PBE+D3(BJ) gives a two-dimensional crystal of CdPb<sub>3</sub>O<sub>4</sub> (#99) (2-layer-thick film) (remark: doubtful) an electron affinity of 2.65 eV. PW91 predicts that the In<sub>2</sub>AlP<sub>3</sub> (100) surface (#119) (6.1 Å thin film) has an electron affinity of 4.69 eV. DFT (r2SCAN) predicts that a sheet of α-SnSe (Pnma) (4 layers) has an electron affinity of 3.60 eV. Measurements on SnSe (orthorhombic (GeS-type, Pnma)) find an electron affinity of 4.03 eV ((100) face, photoemission plus optical absorption). DFT (r2SCAN) predicts that the ordered In<sub>0.2</sub>Al<sub>0.8</sub>P<sub>0.6</sub>As<sub>0.4</sub> (100) surface (#44) (6.0 Å thin film) has an electron affinity of 5.03 eV. DFT (PBE) gives a (110) film of LiI (about 11 Å thick, with Br for the outermost I) an electron affinity of 2.03 eV. DFT (PBE) predicts that the ordered In<sub>0.4</sub>Ga<sub>0.4</sub>Al<sub>0.2</sub>As (11-20) surface (#160) (4.2 Å thin film) has an electron affinity of 3.64 eV. DFT (PBEsol) gives the rubidium chloride (110) surface (#221) (13.7 Å thin film) an electron affinity of 1.16 eV. Measurements on RbCl (Fm-3m) find an electron affinity of 0.5 eV (film, photoelectric yield with synchrotron radiation). DFT (PBEsol) predicts that the orthorhombic yttrium chromite (100) surface (8.3 Å thin film) (remark: not the ground state) has an electron affinity of 3.60 eV. DFT (PBEsol) gives the (110) surface of TlAs (F-43m) (9.0 Å film) an electron affinity of 4.34 eV. DFT (PBE) gives the ordered Si<sub>0.5</sub>Ge<sub>0.5</sub> (001) surface (#51) (22.4-Å-thick slab passivated with hydrogen) an electron affinity of 3.83 eV. HSE06@PBE gives the cesium chloride (110) surface (#221) (14.0 Å thin film) an electron affinity of 0.71 eV. DFT (PBE) gives the (0001) surface of KMo3Te3 (P63/m) (4.6 Å film) an electron affinity of 4.23 eV.